Simulation summary

- Zn8Se7Te (R3m), -0.75% uniaxial strain along [0001]: PBEsol hole effective mass (harmonic mean over directions) 0.277 mₑ, E_strain 0.431 meV atom⁻¹, uniaxial stress (tension positive) -0.723 GPa
- Na2MoO4 (Fd-3m): PBEsol a 9.090 Å, theoretical density 3.643 g/cm³, average nearest-neighbor distance ⟨d_NN⟩ 1.951 Å; vs lab value: a = 9.109 Å (298 K, time-of-flight neutron powder diffraction), density 3.6 g/cm³ (cubic, H1_1 type)
- W3MoFe8 (P3m1): SevenNet-0 (machine-learned potential) C44 69.30 GPa
- SiC (#8), +1.6% uniaxial strain along [010]: GFN1-xTB (tight binding) volume 11.7 Å3/atom; vs lab value: unstrained SiC (R3m): volume 10.33 Å³/atom (diffraction)
- Mo3WSe3S3Te2 (#6), +3% biaxial strain in the (001) plane: GW (G0W0@PBE) computed energy gap 0.56 eV
- AgBiO2 (C2/c): revPBE relative permittivity ε_r (electronic contribution, averaged over directions) 7.663, n_∞ (orientational average) 2.768
- ZrHfO4 (#166): PBEsol a 3.566 Å, unit cell dimension c 34.95 Å, theoretical density 8.638 g/cm³, average nearest-neighbor distance ⟨d_NN⟩ 2.175 Å
- LiLaZn4Ge4 (P4mm): PBEsol volume 18.8 Å3/atom
- AlTiBi2O6 (#123), at 1.5 GPa: PBEsol D(E) averaged from about 0.2 eV below to about 0.2 eV above E_F 0.276 states/eV per atom
- zincblende MgO: r2SCAN computed E_g (direct) 4.331 eV; vs lab value: MgO (rock salt, Fm-3m): band gap 7.7 eV
- Mg4CuAs3 (#187): PET-OMAD-S (machine-learned potential) lowest Γ-point phonon frequency excluding acoustic modes (imaginary reported as negative) -138.1 cm-1
- WZrGeSi3 (#38): PBEsol heat of formation -0.36 eV per atom
- 1T-HfSe2 (#164): GW (G0W0@PBE) computed energy gap 1.01 eV; vs lab value: band gap 1.24 eV (300 K, transmittance and thermoreflectance)
- Sr2SiMnO6 (#164): CHGNet 0.3.0 (machine-learned potential) (remark: not the ground state; without LO-TO splitting) maximum zone-center phonon frequency (no LO-TO splitting) 723 cm-1
- Al3Cu (#12), +2.4% uniaxial strain along [100]: RPBE volume 15.4 Å3/atom
- Al2Ga3InP2As4 (#1): PBE CBM effective mass 0.08 mₑ